Simulation summary

compound	symmetry	system	theory	remark	result	expt.
MgB2Ge2	Pnnm	-	DFT (r2SCAN)	-	formation energy 0.29 eV/atom	-
Pd2Ni2SiGe3	Pm	under biaxial strain of +1% in the (001) plane	DFT (r2SCAN)	-	density of states within about 0.2 eV of the Fermi level 0.295 states/eV per atom	-
Mg2PBr	R3m	in the Mg2PI lattice	HSE06@PBE	-	computed smallest direct gap 1.227 eV	-
MgNi4O8	R-3m	-	DFT (PBEsol)	-	net magnetic moment 0.15 μB/atom	-
cubic perovskite strontium stannate	-	-	DFT (PBEsol)	-	volume 13.4 Å³/atom	SrSnO3 (Pnma): volume = 13.07 Å³/atom (diffraction)
SnSiO4	Pc	-	HSE06@PBE	-	computed smallest direct gap 5.147 eV	-
HfV	P-6m2	-	DFT (PBEsol)	-	volume 17.9 Å³/atom	-
C	Ia-3	at 2.5 GPa	MACE-MPA-0 (machine-learned potential)	-	volume 5.5 Å³/atom	C (Fd-3m) at ambient pressure: volume = 5.67 Å³/atom (313 K, diffraction)
NaBiTi2O6	P4/mmm	-	DFT (PBEsol)	-	lattice constant a 3.853 Å; lattice constant c 7.753 Å; density 6.112 g/cm³; mean distance to the nearest neighbour 2.075 Å	Na0.5Bi0.5TiO3 (alloy, rhombohedral perovskite, R3c): density = 6.01 g/cm³ (ceramic, X-ray density, powder XRD Rietveld)
Ge4SnSeTe4	R3m	-	DFT-LDA	-	volume 26.0 Å³/atom	-
Si7C4Ge3	Cm	-1.5% uniaxial strain parallel to [001]	DFT (PBE)	-	longest distance from Si to its first shell of neighbours 2.027 Å; mean transverse strain 0.532 %	-
Zr2GeSiO8	P-4m2	under biaxial strain of -1.5% in the (100) plane	PET-OMat-S (machine-learned potential)	-	volume 24.6 Å³/atom	-
W2Mo2Se3Te5	Pm	+0.5% uniaxial strain parallel to [010]	PBE+D3(BJ)	-	longest distance from Se to its first shell of neighbours 2.670 Å; mean transverse strain -0.241 %	-
SnSi3O8	Pmm2	-	DFT (PBE)	-	lattice constant a 6.216 Å; lattice constant b 6.227 Å; lattice constant c 5.683 Å; density 4.997 g/cm³; mean distance to the nearest neighbour 1.811 Å; shortest distance from Si to its first shell of neighbours 1.712 Å	-
YAgOSe	R3m	at 12 gigapascals	DFT (PBEsol)	-	change in volume -11.31 %	-
Co2GaAl	P4/mmm	+1% uniaxial strain along [110]	WC	-	computed band gap 0.00 eV	-
iron selenide	P4/nmm	+3% uniaxial deformation along [110], cell otherwise fixed	rev-vdW-DF2	doubtful; without LO-TO splitting	highest zone-center phonon frequency 334 cm-1	-
FeAs4	C2/c	under biaxial strain of +1.5% in the (100) plane	PBE0	doubtful: the step to a band edge, which was taken from another method's bands, may not hold here	computed band gap 2.30 eV	-
YRu3Al2	P6/mmm	-	DFT (PBEsol)	-	lattice constant a 5.418 Å; lattice constant c 3.917 Å; density 7.439 g/cm³; mean distance to the nearest neighbour 2.610 Å	-
RbSr2AsI2	P-6m2	-	DFT (PBEsol)	-	lowest optical phonon at the zone centre (negative if imaginary) 42.29 cm⁻¹	-
BaAu4P2	R-3m	-	MACE-MPA-0 (machine-learned potential)	-	elastic constant C44 9.92 GPa	-
In3AlN4	Pc	under biaxial strain of +1% in the (001) plane	MACE-MPA-0 (machine-learned potential)	-	volume 14.7 Å³/atom	-
hafnium titanate	P21	+1% uniaxial strain parallel to [100]	DFT-LDA	doubtful	hole mass (harmonic mean over directions) 2.781 m_e	-
cotunnite-type barium fluoride	-	-	vdW-DF	-	volume 18.8 Å³/atom	BaF2 (Fm-3m): volume = 19.86 Å³/atom (diffraction)